First-principles data

CsTl3Cd2Ti2O8 (P-4) by LDA (remark: doubtful: it includes the strain energy of another functional's geometry) -> formation energy referenced to the I-4 phases of Cs2CdTiO4 and Tl2CdTiO4 3.071 meV per atom
ordered Sn0.25Ge0.75(10-10) surface (R-3, No. 148), 9.0 Å thick film by HISS (remark: doubtful) -> N(E) within ~0.2 eV of E_F 0.218 states/eV per atom
lithium chloride (LiCl) (P42/mnm, No. 136), (001) slab, 11.8 Å thick film by LDA (remark: doubtful: it includes the strain energy of another functional's geometry) -> surface energy per unit area 0.31 J m⁻²
N2VZr2(110) surface (C2/m, No. 12), 4.1 Å thick film by r2SCAN+SOC -> work function φ 2.99 eV
GaRhZn2(11-20) surface (P63/mmc, No. 194), 10.4 Å thick film by PBEsol -> N(E) within ~0.2 eV of E_F 0.433 states/eV per atom
MoSb2Y6(10-10) surface (P-62m, No. 189), 7.0 Å thick film by PBEsol -> surface energy per unit area 0.99 J m⁻²
Ga2HfTi2(100) surface (P4/mbm, No. 127), 10.8 Å thick film by SG4 (remark: doubtful: it includes the strain energy of another functional's geometry) -> surface energy per unit area 2.32 J m⁻²
MgS3Te3Zn5 (P3m1, No. 156), phosphorus-on-sulfur substitution (P_S) (next to 4 Zn), 1 out of 9 by PBEsol -> energy of substitution 1.70 eV
CdK2SiTe4, thin film exposing the (100) face, thickness ≈ 13 Å, indices referred to the ordered cell, Se substituted for the outermost Te by HSE12s -> valence band maximum below the vacuum level 5.79 eV
Cu5Al, (10-10) film, about 8 Å thick ({11-20} on the underlying hexagonal axes) by r2SCAN -> N(E) within ~0.2 eV of E_F 0.316 states/eV per atom
tetragonal GeS2 (I-42d) by HSE06 -> atomic volume 24.6 Å^3/atom; vs experimental value: volume 22.88 Å³/atom (diffraction)
AlN7Sc6 (C2/m, No. 12), neutral nitrogen vacancy (V_N) (site 4 of 4), 42-atom host supercell by r2SCAN -> average outward breathing displacement of the defect's nearest neighbours 0.088 Å, largest atomic shift in the host crystal 0.150 Å